Simulation summary

- zinc-blende CdS (space group F-43m), -1.2% biaxial strain in the (001) plane: GW (G0W0@PBE) calculated smallest direct gap 1.910 eV; vs lab value: unstrained CdS (sphalerite, F-43m): band gap 2.42 eV (298 K)
- InCl (space group Fm-3m): DFT-PBEsol calculated smallest direct gap 1.030 eV
- rhombohedral GeTe, at 0.5 GPa: DFT-r2SCAN calculated smallest direct gap 0.785 eV
- 15R-SiC (space group R3m): HSEsol calculated smallest direct gap 4.250 eV; vs lab value: SiC (cubic, F-43m): smallest direct gap 6.0 eV (300 K)
- Li2O (space group Fm-3m), at 3 GPa: GLLB-SC calculated smallest direct gap 9.480 eV
- LiI (space group Fm-3m), -2% uniaxial strain along [001]: GW (G0W0@PBE) calculated smallest direct gap 6.273 eV; vs lab value: unstrained LiI (Fm-3m): band gap 6.0 eV
- vacancy-ordered double perovskite Cs2SnCl6, (001) plane strained biaxially by +0.5%: HSE06@PBE calculated smallest direct gap 4.027 eV; vs lab value: unstrained Cs2SnCl6 (vacancy-ordered double perovskite, Fm-3m): band gap 3.9 eV
- NaYSe2 (space group R-3m), (0001) plane strained biaxially by -0.8%: HSE06@PBE calculated smallest direct gap 3.730 eV
- zinc-blende CdTe, (001) plane strained biaxially by +1.5%: B3PW91 calculated smallest direct gap 1.746 eV; vs lab value: unstrained CdTe (F-43m): band gap 1.44 eV
- rutile GeO2 (space group P42/mnm), (001) plane strained biaxially by -1.5%: HSE03 calculated smallest direct gap 3.494 eV; vs lab value: unstrained GeO2 (rutile, P42/mnm): band gap 4.68 eV
- ordered In0.5Al0.5N (space group P3m1): GW (G0W0@PBE) calculated smallest direct gap 1.878 eV; vs lab value: In0.5Al0.5N (alloy, wurtzite, P63mc): optical gap 2.56 eV (film, sputtered on sapphire, degenerate n-type 10^20-10^21 cm-3, Burstein-Moss shifted)
- ordered Sc0.5In0.5N (space group P3m1): DFT-HSE06 calculated smallest direct gap 2.539 eV